Simulation summary

CsScTe2 in I-42d by HSEsol → net spin moment 0.00 μB/atom
Cu5O2(PO4)2 in P-1 by r²SCAN → volume per atom 11.4 A^3/atom [observed: volume = 11.35 Å³/atom (diffraction)]
caesium hexafluoroantimonate (CsSbF6) in R-3 by PBE → volumetric mass density 3.71 g/cm³, E_coh per atom 3.86 eV per atom
LiFe4ScO8 in R3m by r²SCAN → heat of formation -2.08 eV per atom